Calculated properties

Q: What does MACE-MPA-0 (machine-learned potential) give for tetragonal AgCuPt2 (P4/mmm)?
A: The atomic volume is 15 Å3/atom.

Q: What does r2SCAN give for IrCuAl4 (I422)?
A: The formation energy per atom is -0.4 eV per atom.

Task: estimate the PET-OMat-S+D3(BJ) (machine-learned potential) result for rock-salt BaS (Fm-3m) (+1.5% biaxial strain in the (111) plane).
Answer: mean κ_lat (T = 300 K) 6.847 W m⁻¹ K⁻¹, phonon thermal conductivity perpendicular to the c-axis at 300 K 6.880 W m⁻¹ K⁻¹, κ_ph ∥ c at 300 K 6.781 W m⁻¹ K⁻¹ and Tr(κ_L)/3 at 300 K with zero isotopic mass variance 6.882 W m⁻¹ K⁻¹

Task: estimate the PBE result for cubic CdTe (biaxial ε_∥ = +0.5%, (001) plane).
Answer: atomic volume 36 Å3/atom
Experiment gives unstrained CdTe (F-43m) a volume of 34.01 Å³/atom (diffraction).

Task: estimate the PBEsol result for layered CoLiO2 (under 3 GPa pressure).
Answer: relative change in volume ΔV/V_0 -1.741 %

Task: estimate the PET-OMAD-S (machine-learned potential) result for tetragonal SnZnSb2 (I-42d) (remark: without LO-TO splitting).
Answer: ω_max(Γ) 203 cm⁻¹

Q: What does r2SCAN give for vacancy-ordered double perovskite TiCs2Cl6 (biaxially strained by +1.6% in the (001) plane, cell otherwise fixed)?
A: The mean NN distance is 2.652 Å, the minimum first-shell distance around Cl is 2.354 Å and the maximum first-shell bond length around chlorine is 2.360 Å.

Task: estimate the PBEsol result for defect chalcopyrite CdGa2Se4 (I-4).
Answer: lowest ω_opt(Γ) (< 0 if imaginary) 63.57 cm⁻¹, mean κ_lat (T = 300 K) 4.495 W m⁻¹ K⁻¹, phonon thermal conductivity perpendicular to the c-axis at 300 K 4.182 W m⁻¹ K⁻¹, κ_ph ∥ c at 300 K 5.121 W m⁻¹ K⁻¹ and Tr(κ_L)/3 at 300 K with zero isotopic mass variance 4.582 W m⁻¹ K⁻¹

Task: estimate the WC result for WMoGe4 (P4/mmm).
Answer: atomic volume 15 Å3/atom

Q: What does PET-OMat-S (machine-learned potential) give for hcp Y (P63/mmc)?
A: The lowest ω_opt(Γ) (< 0 if imaginary) is 77.23 cm⁻¹.

Q: What does PBEsol give for cubic ReO3 (under 5 GPa pressure)?
A: The bulk modulus K is 282 GPa.
As measured, ReO3 (cubic, Pm-3m) at ambient pressure has a bulk modulus of 195.3 GPa (293 K, adiabatic, Hill average from single-crystal elastic constants, resonance).

Task: estimate the r2SCAN+D3(BJ) result for tetragonal GaBP2 (P-4m2).
Answer: hole effective mass (harmonic mean over directions) 0.244 m₀